* β-SiC: HSE06@PBE computed band gap 2.27 eV; vs experiment: band gap 2.2 eV (3C, bulk)
* R-MnO$_{2}$, +3% biaxial strain in the (001) plane: PBE+U largest spin moment on one atom 2.953 μB; vs experiment: unstrained MnO2 (P42/mnm): ordered moment 2.34 μB (for Mn)
* Ge3NbSe8 in Pm-3m, at 4.5 GPa: GGA-PBEsol density of states within about 0.4 eV of the Fermi level 0.622 states/eV per atom
* hexagonal K3Bi in P63/mmc: r2SCAN+rVV10 computed band gap 0.36 eV
* WSTe in P-3m1, -0.75% biaxial strain in the (0001) plane: GW (G₀W₀@PBE) computed smallest direct gap 1.886 eV
* GaBP$_{2}$ in P$\bar{4}$m2, No. 115, on the lattice of InBP2: revPBE lowest optical phonon at the zone centre (negative if imaginary) 168.9 cm⁻¹
* InAl5 in P2/m: GGA-PBE density 3.764 g/cm³, mean distance to the nearest neighbour 2.861 Å, lattice constant a 5.133 Å, lattice constant b 2.980 Å, lattice constant c 7.204 Å, β of the conventional cell 90.69 °
* Sr3Si2As4 in C2/c: GGA-PBEsol formation energy -0.84 eV/atom
* HfTiN$_{2}$ in P$\bar{6}$m2, No. 187: RPBE density of states within about 0.2 eV of the Fermi level 0.260 states/eV per atom
* In$_{3}$GaN$_{4}$ in P2/m, No. 10: GGA-PBE computed band gap 0.00 eV
* spinel CdGa$_{2}$O$_{4}$ in Fd$\bar{3}$m, No. 227, +1% biaxial strain in the (001) plane, other dimensions held: GFN1-xTB (tight binding) energy relative to the unstrained cell 1.325 meV/atom, mean in-plane stress, positive in tension 1.687 GPa
* PtSi in P6$_{3}$/mmc, No. 194: r²SCAN volume 15.8 Å³/atom; vs experiment: PtSi (Pnma): volume 14.95 Å³/atom (diffraction)